Computed values

formula	symmetry	case	method	remark	result	experiment
YInBN3	No. 107	-	PBE	-	atomic volume 13.5 Å^3/atom	-
NbP	I41md	-1% biaxial strain in the (001) plane	PBE	-	atomic volume 15.8 Å^3/atom	-
Pd2Ge	No. 194	at 15 GPa	PBEsol	-	DOS within ~0.2 eV of E_F 0.447 states/eV per atom	-
ScGa2AlO6	P4/mmm	at 6 GPa	PBEsol	-	relative change in volume ΔV/V_0 -4.300 %	-
WO3	No. 129	-	PBE0@PBE	doubtful: the k-mesh, or the interpolation on it, may be too coarse	calculated bandgap energy 2.80 eV	WO3 (P21/c): band gap 2.75 eV
V5B2Si	I4/mcm	+2% uniaxial strain along [001], other dimensions held	r2SCAN	-	DOS within ~0.4 eV of E_F 0.436 states/eV per atom; σ (uniaxial, tension positive) 8.186 GPa	-
2H-Si0.5Ge0.5	-	-4.5% uniaxial strain along [11-20], other dimensions held	HSE06	-	calculated bandgap energy 0.57 eV	Si0.5Ge0.5 (alloy, amorphous): optical gap 1.43 eV (film, hydrogenated a-Si,Ge:H, about 50 at.% Ge, magnetron sputtered, Tauc plot)
TiHf2NbSi4	No. 47	-	MACE-MPA-0 (machine-learned potential)	without LO-TO splitting	highest optical phonon frequency at Γ 365 cm-1	-
ScNbO4	No. 65	-	PBE	-	average electron effective mass 0.87 m_e	-
WReS4	No. 160	at 1.5 GPa	PBE	-	DOS within ~0.2 eV of E_F 0.613 states/eV per atom	-
simple cubic Sn	-	-	GFN1-xTB (tight binding)	-	atomic volume 24.4 Å^3/atom	Sn (I41/amd): volume 27.06 Å³/atom (298 K, diffraction)
Ba2SrTi3O9	No. 65	-1.6% uniaxial strain along [100]	PBEsol	-	atomic volume 12.3 Å^3/atom	-
Sr2AlTaO6	No. 123	+0.75% biaxial strain in the (110) plane	PBEsol	-	calculated bandgap energy 1.06 eV	-
HfWN2	No. 187	-2.4% uniaxial strain along [0001]	PBEsol	-	DOS within ~0.2 eV of E_F 0.379 states/eV per atom	-
CoNi2RhAl4	No. 42	-	PBE	doubtful: it includes the strain energy of another functional's geometry	formation energy per atom -0.70 eV per atom	-
HfNb2C3	No. 12	-	PBE	-	atomic volume 11.6 Å^3/atom	-
BiSbSe3	No. 26	-	MACE-MPA-0 (machine-learned potential)	-	atomic volume 30.4 Å^3/atom	-
Al6P5As	No. 156	-	GFN1-xTB (tight binding)	-	bulk modulus K 69 GPa	-
ordered SrGa1.5Al2.5	No. 3	-3.6% uniaxial strain along [001]	PBE+D3(BJ)	-	DOS within ~0.2 eV of E_F 0.230 states/eV per atom	-
Co5Ag2Cu	No. 156	-	PBE	-	magnetization M 1.00 μB per atom	-
PdNiGe	No. 156	-	PET-OMat-S (machine-learned potential)	-	atomic volume 14.1 Å^3/atom	-
Ba2SrO3	P-3m1	at 1 GPa	PBEsol	-	calculated bandgap energy 2.23 eV	-
W3TiS2Se6	No. 6	-	PBE+D3(BJ)	-	DOS within ~0.4 eV of E_F 0.328 states/eV per atom	-
Al	No. 69	-	PBEsol	doubtful	atomic volume 18.2 Å^3/atom	Al (Fm-3m): volume 16.60 Å³/atom (diffraction)
Sr2TiNbO6	No. 123	-1.5% biaxial strain in the (001) plane	PBE	-	out-of-plane strain normal to (001) 0.898 %	-
AgGaOSe	No. 25	at 2 GPa	PBE+D3(BJ)	-	calculated bandgap energy 0.00 eV	-
alpha-quartz SiO2	P3121	-	rigid-ion Morse (force field)	-	atomic volume 12.7 Å^3/atom	volume 12.55 Å³/atom (diffraction)
WS3	No. 127	-	PBEsol	-	energy difference ΔE with respect to the P6/mmm phase -79.27 meV per atom	-
Cu5In4Sn	No. 8	-	PET-OMat-S (machine-learned potential)	-	atomic volume 18.5 Å^3/atom	-
Gd2O2Se	No. 164	-	PBE+U	-	magnetization M 2.80 μB per atom	-
BaTi2SnS6	No. 123	-	PBE	doubtful: it includes the strain energy of another functional's geometry	formation energy per atom -1.14 eV per atom	-
TaW2Si6	No. 21	-	PBE	-	DOS within ~0.2 eV of E_F 0.255 states/eV per atom	-